Computed values

compound  space group  case  measured  method  enthalpy of formation [eV atom⁻¹]
Ba3CeAcO6  P3m1, #156  -  -  r2SCAN  -3.14
NiC6I2  R-3m  -  -  r2SCAN+rVV10  -0.07
NbNiP  Pnma, #62  -  -  PBE  -0.87
Cs2AgF6  I4/mmm, #139  -  -  r2SCAN  -2.03
LiBiF4  Pmmn, #59  -  -  HSE06  -2.63
Tb2IrAl4Si2  I4/mmm, #139  -  -  PBE  -0.74
ReP2  Pnnm  no spin  -  PBE  -0.32
BeCdSi2P4  I-4, #82  -  -  PBE  -0.27
sodium manganese orthosilicate  Pc, #7  -  -  PBE  -2.09
Tc2Al5  C2/m, #12  -  -  r2SCAN  -0.49
ordered Hf0.5Ti0.5O2  P2/c, #13  -  HfTiO4 (orthorhombic alpha-PbO2 type, disordered, Pbcn): formation enthalpy -2034 kJ/mol (powder, 298 K, oxide-melt solution calorimetry with tabulated oxide enthalpies)  r2SCANh  -3.58
Tl2CuSbSe3  P2_13, #198  -  -  r2SCAN+rVV10  -0.30
NaZn4Sb3  P-6m2, #187  -  -  r2SCAN+rVV10  -0.15
SrCaPb  P4/nmm, #129  -  -  r2SCAN  -0.69
BaCo2Si2  I4/mmm, #139  -  -  r2SCAN  -0.41
Ta3Mo2C4  R-3m, #166  -  -  r2SCAN  -0.49
beta-nickelous hydroxide  -  -  formation enthalpy -529.7 kJ/mol (298 K)  r2SCAN+rVV10  -1.13
Sr2CoH5  I4mm, #107  -  -  PBE  -0.46
triiron nitride  P6_322, #182  -  -  PBE  -0.06
ScNiAl6  R-3m, #166  -  -  r2SCAN  -0.15
TiGeO3  R-3  -  -  r2SCAN  -2.45
Sr3Pb2Ta4O15  P-3c1, #165  -  -  HSE06  -2.76
Y2ZnPbBi  R3m, #160  -  -  r2SCAN  -0.70
U2O3Cl4  P2/m, #10  -  -  r2SCAN+rVV10  -2.74
CuMn2F6  P321, #150  -  -  r2SCAN  -2.51
TiOsSi  Pnma, #62  spin polarisation off  -  r2SCAN  -0.80
Cs2CoCrO4  I-4, #82  -  -  r2SCAN+rVV10  -1.82
PbVF7  Pm  -  -  r2SCAN+U  -2.72
FeRhSe4  P2_1/c, #14  -  -  r2SCAN  -0.37
Ca2BeF6  C2, #5  -  -  r2SCAN+rVV10  -4.01
FeAu3  P4/mmm, #123  -  -  r2SCAN  0.12
OsC2O2I3  P1, #1  -  -  r2SCAN+D3  -0.49